At the PET-MAD-S 1.6 (machine-learned potential) level, alpha-silver gallium oxide (R-3m) shows a modulus of rigidity (Hill average) of 46.74 GPa, a Hill-averaged Young's modulus of 127.0 GPa, an elastic constant C<sub>11</sub> of 247.2 GPa, an elastic constant C<sub>12</sub> of 89.77 GPa, an elastic constant C<sub>13</sub> of 73.85 GPa and an elastic constant C<sub>33</sub> of 407.4 GPa. At the SevenNet-l3i5 (machine-learned potential) level, monoclinic ordered Pb<sub>3</sub>Hg<sub>0.5</sub>Zn<sub>0.5</sub>Te<sub>4</sub> (P2/m) shows a modulus of rigidity (Hill average) of 13.05 GPa and a Hill-averaged Young's modulus of 32.35 GPa. According to DFT (PBEsol), wurtzite indium arsenide (P6<sub>3</sub>mc) (remark: doubtful) has a modulus of rigidity (Hill average) of 24.10 GPa, a Hill-averaged Young's modulus of 63.15 GPa, an elastic constant C<sub>11</sub> of 89.26 GPa, an elastic constant C<sub>12</sub> of 44.94 GPa, an elastic constant C<sub>13</sub> of 30.40 GPa and an elastic constant C<sub>33</sub> of 108.5 GPa. When InAs (F-43m) is measured, the shear modulus is 28 GPa and the Young's modulus is 74 GPa. According to DFT (PBE), cubic MgIr<sub>2</sub>O<sub>4</sub> (Fd-3m) has a modulus of rigidity (Hill average) of 40.74 GPa, a Hill-averaged Young's modulus of 113.3 GPa, an elastic constant C<sub>11</sub> of 219.8 GPa, an elastic constant C<sub>12</sub> of 150.2 GPa and an elastic constant C<sub>44</sub> of 45.24 GPa. At the SevenNet-l3i5 (machine-learned potential) level, Ti3TaCo8 (R3m) shows a modulus of rigidity (Hill average) of 66.64 GPa, a Hill-averaged Young's modulus of 178.8 GPa, an elastic constant C<sub>11</sub> of 283.0 GPa, an elastic constant C<sub>12</sub> of 140.1 GPa, an elastic constant C<sub>13</sub> of 136.6 GPa and an elastic constant C<sub>33</sub> of 304.5 GPa. According to EAM (force field), bcc Fe (Im-3m) has a modulus of rigidity (Hill average) of 80.38 GPa, a Hill-averaged Young's modulus of 207.7 GPa, an elastic constant C<sub>11</sub> of 227.7 GPa, an elastic constant C<sub>12</sub> of 135.8 GPa, an elastic constant C<sub>44</sub> of 116.8 GPa and a Poisson's ratio ν<sub>H</sub> in the Hill approximation of 0.292. When it is measured, the shear modulus is 82.2 GPa (averaged from the elastic constants by Kröner's method, at room temperature, by resonant ultrasound spectroscopy, on a single crystal), the Young's modulus is 210 GPa (99% Fe), the C11 is 237 GPa (bcc, 250 K), the C12 is 141 GPa (α, bcc, single crystal, 298 K), the C44 is 116 GPa (bcc, 250 K) and the Poisson's ratio is 0.28 (α, bcc). At the PET-OMat-S (machine-learned potential) level, orthorhombic Sc<sub>2</sub>ZrAs<sub>2</sub>Se<sub>2</sub> (Pmmm) shows a modulus of rigidity (Hill average) of 39.71 GPa and a Hill-averaged Young's modulus of 102.7 GPa. According to PET-OMat-S (machine-learned potential), monoclinic CoNi<sub>3</sub>Ge<sub>2</sub>Si<sub>2</sub> (Pm) has a modulus of rigidity (Hill average) of 63.50 GPa and a Hill-averaged Young's modulus of 167.7 GPa. According to Stillinger-Weber (force field), sphalerite (zinc sulfide) has a modulus of rigidity (Hill average) of 21.84 GPa, a Hill-averaged Young's modulus of 60.00 GPa, an elastic constant C<sub>11</sub> of 104.6 GPa, an elastic constant C<sub>12</sub> of 66.19 GPa, an elastic constant C<sub>44</sub> of 23.82 GPa and a Poisson's ratio ν<sub>H</sub> in the Hill approximation of 0.373. In the lab, it shows a shear modulus of 32.3 GPa (sphalerite, isotropic polycrystal average), a Young's modulus of 87.6 GPa, a C11 of 107 GPa (cubic), a C12 of 65 GPa (cubic, single crystal), a C44 of 44.83 GPa (zinc blende) and a Poisson's ratio of 0.28 (multispectral grade). At the SevenNet-l3i5+D3(BJ) (machine-learned potential) level, rhombohedral Cd<sub>3</sub>Hg<sub>4</sub>S<sub>4</sub>Se<sub>3</sub> (R3m) shows a modulus of rigidity (Hill average) of 12.12 GPa, a Hill-averaged Young's modulus of 33.79 GPa, an elastic constant C<sub>11</sub> of 73.52 GPa, an elastic constant C<sub>12</sub> of 45.04 GPa, an elastic constant C<sub>13</sub> of 40.78 GPa and an elastic constant C<sub>33</sub> of 77.45 GPa. At the PET-MAD-S 1.6 (machine-learned potential) level, Cd3Zn5 (Pmm2) (remark: doubtful: it relaxed to a cell whose proportions differ from the given one's by over 8%) shows a modulus of rigidity (Hill average) of 25.33 GPa and a Hill-averaged Young's modulus of 67.78 GPa. According to PET-OMat-S+D3(BJ) (machine-learned potential), trigonal ordered Ge<sub>0.5</sub>Sn<sub>0.5</sub>S<sub>1.5</sub>Se<sub>0.5</sub> (P3m1) has a modulus of rigidity (Hill average) of 21.46 GPa, a Hill-averaged Young's modulus of 54.77 GPa, an elastic constant C<sub>11</sub> of 120.3 GPa, an elastic constant C<sub>12</sub> of 46.12 GPa, an elastic constant C<sub>13</sub> of 15.72 GPa and an elastic constant C<sub>33</sub> of 39.39 GPa. According to GFN1-xTB (tight binding), orthorhombic ordered Al<sub>0.5</sub>Ga<sub>0.5</sub>As (Pmn2<sub>1</sub>) has a modulus of rigidity (Hill average) of 29.60 GPa and a Hill-averaged Young's modulus of 76.50 GPa. At the SevenNet-l3i5 (machine-learned potential) level, cubic Ta<sub>6</sub>AuAg (Pm-3) shows a modulus of rigidity (Hill average) of 36.04 GPa, a Hill-averaged Young's modulus of 101.7 GPa, an elastic constant C<sub>11</sub> of 295.3 GPa, an elastic constant C<sub>12</sub> of 139.4 GPa and an elastic constant C<sub>44</sub> of 20.24 GPa. According to PET-OMat-S (machine-learned potential), MgCd3Se2Te2 (P3m1) has a modulus of rigidity (Hill average) of 13.69 GPa, a Hill-averaged Young's modulus of 36.75 GPa, an elastic constant C<sub>11</sub> of 58.48 GPa, an elastic constant C<sub>12</sub> of 31.64 GPa, an elastic constant C<sub>13</sub> of 26.54 GPa and an elastic constant C<sub>33</sub> of 63.36 GPa. According to MACE-MPA-0 (machine-learned potential), monoclinic InCu<sub>7</sub>O<sub>4</sub> (P2/m) has a modulus of rigidity (Hill average) of 9.81 GPa, a Hill-averaged Young's modulus of 28.06 GPa, a Poisson's ratio ν<sub>H</sub> in the Hill approximation of 0.430, a longitudinal wave velocity of the polycrystalline aggregate of 3.631 km s⁻¹, an isotropic aggregate V<sub>S</sub> of 1.273 km s⁻¹ and an elastic-constant Debye temperature T<sub>D</sub> of 177.7 K.